Calculated properties

TiTaNi2Al4 in Pmm2 by PET-OMat-S (machine-learned potential) → volume 14.7 Å³/atom
potassium scandium oxide (KScO2) in P4/nmm by vdW-DF-cx → volume 16.5 Å³/atom
vanadium niobium molybdenum phosphide (VNbMoP3) in R3, -1.6% biaxial strain in the (0001) plane by SevenNet-0 (machine-learned potential) → volume 14.5 Å³/atom
intermetallic NiAl4 in R-3m by EAM (force field) → volume 15.6 Å³/atom
GeClBr in C2/m by rVV10 (remark: doubtful: it relaxed to a cell whose proportions differ from the given one's by over 8%) → volume 28.4 Å³/atom
Rb2PbCl6 (rubidium hexachloroplumbate) in Fm-3m by DFT (LDA) → volume 26.8 Å³/atom; vs experiment: volume 29.43 Å³/atom (diffraction)
magnesium zinc telluride (MgZn4Te5) in I-4m2 by r2SCAN+rVV10 → volume 29.1 Å³/atom
intermetallic Rh2CuAl5 in Pm by DFT-r2SCAN → volume 14.0 Å³/atom
intermetallic NbVIr2 in P4/mmm by TM → volume 14.6 Å³/atom
aluminum indium fluoride (AlInF4) in C2/c by DFT (LDA) → volume 12.6 Å³/atom
intermetallic YIr4In in F-43m by DFT-r2SCAN → volume 17.4 Å³/atom
Cd2MgSeTe2 in Imm2 by PET-OMAD-S (machine-learned potential) → volume 31.6 Å³/atom
intermetallic ZnIn2 in I4/mcm by DFT-PBEsol → volume 21.6 Å³/atom
Cs2NaInBr6 in Fm-3m by DFT-HSE06 → volume 35.7 Å³/atom
Zr2W2C3 in R-3m by DFT-r2SCAN → volume 12.7 Å³/atom
Ba2Nb2O7 in C2/m, +3% uniaxial strain along [010] by DFT-PBEsol → volume 20.1 Å³/atom
Ca3In6Bi2Sb in C2/m by DFT-r2SCAN → volume 27.7 Å³/atom
AlB2P2Sb in P3m1 by PBEsol+D3 → volume 16.4 Å³/atom
magnesium scandium vanadium nitride (MgScV2N) in P4/mmm by r2SCAN+SOC → volume 14.2 Å³/atom
MgInZr8Cu2 in I4/mmm by r2SCAN+SOC → volume 21.0 Å³/atom
YZrIn2 in Fm-3m by HISS → volume 24.0 Å³/atom
Ga5N2As3 in Imm2 by DFT-PBEsol → volume 17.4 Å³/atom
intermetallic In2Al in P4/mmm by SOGGA → volume 23.0 Å³/atom
intermetallic MnAl3 in Pm-3m, at 12 GPa by MACE-MPA-0 (machine-learned potential) → volume 13.2 Å³/atom
MgHg4Se4Te in I-4m2, +1.2% biaxial strain in the (001) plane by HISS+SOC → volume 29.3 Å³/atom
Cs2K2Mg4SbAs3 in I4mm, -0.75% biaxial strain in the (001) plane by optB88-vdW → volume 30.3 Å³/atom
Ir4GeSi in P4/mmm by DFT-HSE06 → volume 15.1 Å³/atom
strontium calcium magnesium phosphide (SrCaMgP2) in Cmc2_1 by optB88-vdW → volume 24.8 Å³/atom
brookite titanium dioxide in Pbca, +1.6% uniaxial strain along [001] by r2SCAN+D3(BJ)-ATM → volume 10.7 Å³/atom; vs experiment: unstrained TiO2 (Pbca): volume 10.72 Å³/atom (diffraction)
SrZn2N2 in P-3m1 by DFT-PBEsol → volume 13.3 Å³/atom
ullmannite-type IrBiS by vdW-DF3-opt2 → volume 19.7 Å³/atom
AlB4P3As2 in R3m, at 6 GPa by DFT-r2SCAN → volume 13.5 Å³/atom